Simulation summary

With DFT-LDA, we obtain for ruthenium diselenide (RuSe2) (Pa-3) a cell volume per atom of 17.4 Å^3/atom. In the lab, it shows a volume of 17.41 Å³/atom (diffraction).
With GLLB-SC, we obtain for a substitutional Zr impurity at the Hf site in Hf3GeO8 (P-43m) (1 out of 6) a calculated width of the largest electronic gap close to EF of 7.100 eV and a calculated energy of the lowest unoccupied state relative to the highest occupied state of 7.100 eV.
With DFT (PBE), we obtain for a neutral O vacancy defect in anti-CdI2-type silver oxide (27-atom supercell) an average outward breathing displacement of the defect's nearest neighbours of -0.127 Å and a maximum host-atom displacement of 0.129 Å.
With DFT (PBE), we obtain for TiMoSi2 (Pmn21) a lattice parameter a of 3.964 Å, a b-axis length of 6.067 Å and a length of lattice vector c of 4.856 Å.
Calculations on GaAlNAs (P3m1) with DFT (PBEsol) (remark: doubtful: it includes the strain energy of another functional's geometry) yield an enthalpy of formation of -0.34 eV atom⁻¹.
With HSEsol, we obtain for a 2D sheet of GeCr2SiSe6 (R3) (2-layer slab) a calculated Eg of 1.52 eV.
With r2SCAN+D3(BJ), we obtain for a neutral Ga vacancy (site 4 of 4) in Ga4Se3S (P3m1) (32-atom cell) an average outward breathing displacement of the defect's nearest neighbours of -0.446 Å and a maximum host-atom displacement of 0.902 Å.
With DFT (PBE), we obtain for a 2D sheet of Janus PtSSe (P3m1) (number of layers: 1) (remark: doubtful) a valence band maximum below the vacuum level of 6.34 eV.
Calculations on a substitutional P impurity at the Se site in PdSbSe (P213) (1 out of 8) with DFT (PBEsol) yield a ΔE_sub of 0.38 eV.
Calculations on Ca2TiGeN4 (I-4) with TPSS (remark: doubtful: it includes the strain energy of another functional's geometry) yield an enthalpy of formation of -0.99 eV atom⁻¹.
With DFT-LDA, we obtain for ordered AlP0.5Sb0.5 (R3m) a calculated minimum direct energy gap of 0.205 eV.
Calculations on B2SbP (P-4m2) with DFT (PBEsol) yield a crystal density of 4.996 g/cm^3, an average nearest-neighbour interatomic distance of 2.065 Å, an average bond length from P to its 4 closest atoms of 2.015 Å and an average bond length from Sb to its 4 closest atoms of 2.217 Å.
With DFT (r2SCAN), we obtain for the (10-10) face of Au2CuSn3 (P-3m1) (3.7 Å thin film) (remark: doubtful) a near-Fermi-level density of states (DOS, window half-width ≈ 0.2 eV) of 0.574 states/eV per atom.
Calculations on a neutral F vacancy defect in rutile-type iron(II) fluoride (24-atom supercell) with hybrid DFT (HSE06) (remark: doubtful) yield a calculated width of the largest electronic gap close to EF of 1.640 eV.
With DFT (PBEsol), we obtain for a neutral Zn vacancy defect in Cd2ZnSeTe2 (P3m1) (24-atom supercell) an average outward breathing displacement of the defect's nearest neighbours of -0.174 Å and a maximum host-atom displacement of 0.416 Å.
Calculations on a substitutional Zr impurity at the Ti site (site 1 of 3) in Ti5CN4 (R-3m) (20% Zr doping) with DFT (r2SCAN) yield a near-Fermi-level density of states (DOS, window half-width ≈ 0.4 eV) of 0.362 states/eV per atom.